DFT results

W<sub>4</sub>S<sub>7</sub>Se in P3m1, #156, -1% uniaxial deformation along [11-20] by rev-vdW-DF2 → calculated minimum direct energy gap 1.400 eV
WTaTiN<sub>3</sub> in Pm, #6, P = 3 GPa by r2SCAN meta-GGA → D(E) averaged from about 0.4 eV below to about 0.4 eV above E<sub>F</sub> 0.177 states/eV per atom
Al<sub>9</sub>NbTi<sub>2</sub> in C2/m, #12 by DFT (PBE) → heat of formation -0.4 eV/atom
Li2MnF6 in P42/mnm by DFT (PBEsol) → unit-cell edge length a 4.570 Å, cell length c 8.780 Å, density 3.311 g cm⁻³, avg. NN distance r<sub>NN</sub> 1.857 Å, minimum first-shell coordination distance d<sub>min</sub> of F 1.815 Å, distance from F to its farthest first-shell neighbor 2.040 Å
HgZnSTe in P4/mmm, #123 by WC → calculated VBM–CBM gap 0.0 eV
GaFe<sub>3</sub>Zr<sub>2</sub> in P6<sub>3</sub>/mmc, #194 by WC → calculated VBM–CBM gap 0.0 eV
As<sub>2</sub>Se<sub>3</sub> in C2/m, #12, +1% biaxial strain parallel to (100) by PET-OMat-S+D3(BJ) (machine-learned potential) → mean atomic volume 24 A^3/atom; vs experiment: unstrained As2Se3 (C2/m): volume 23.13 Å³/atom (diffraction)
SnZnS<sub>2</sub> in P4mm, #99 by DFT (PBE) (remark: doubtful) → D(E) averaged from about 0.2 eV below to about 0.2 eV above E<sub>F</sub> 0.162 states/eV per atom
rutile TiO2 in P42/mnm, +2.25% biaxial strain in the (001) plane, other dimensions held by GFN1-xTB (tight binding) → calculated VBM–CBM gap 1.5 eV; vs experiment: unstrained TiO2 (rutile, P42/mnm): band gap 3.1 eV (nominal reported gap)
SiC in Imm2, #44, (001) plane strained biaxially by -4.5%, remaining dimensions unchanged by PBE+D3(BJ) → calculated VBM–CBM gap 0.0 eV; vs experiment: unstrained SiC (α, P63mc): band gap 3.1 eV (300 K)
w-BN in P63mc by HSE06 hybrid DFT → calculated minimum direct energy gap 9.948 eV; vs experiment: BN (hexagonal (layered), P63/mmc): smallest direct gap 6.42 eV (film, 300 K, photocurrent excitation spectroscopy)
GeBi<sub>4</sub>Te<sub>7</sub> in P-3m1, #164, (0001) plane strained biaxially by +3%, remaining dimensions unchanged by GFN1-xTB (tight binding) → elastic strain energy 17.82 meV/atom, ⟨σ<sub>∥</sub>⟩ (tension positive) 2.995 GPa
VSSe in P-6m2, #187, constrained to the NbSSe lattice by DFT (PBE) → total magnetic moment per atom 0.3 μB/atom
MoGeSi in I4mm, +0.8% biaxial strain in the (001) plane by DFT-LDA → mean atomic volume 14 A^3/atom
Ruddlesden–Popper V<sub>3</sub>Sr<sub>4</sub>O<sub>10</sub>, -1% biaxial strain parallel to (001) by SevenNet-l3i5 (machine-learned potential) → mean atomic volume 13 A^3/atom
ordered In₀.₅Ga₀.₂₅Al₀.₂₅N in P3m1, trigonal, P3m1 ordering, 10% unlike pairs by MACE-MPA-0+D3(BJ) (machine-learned potential) → mean atomic volume 13 A^3/atom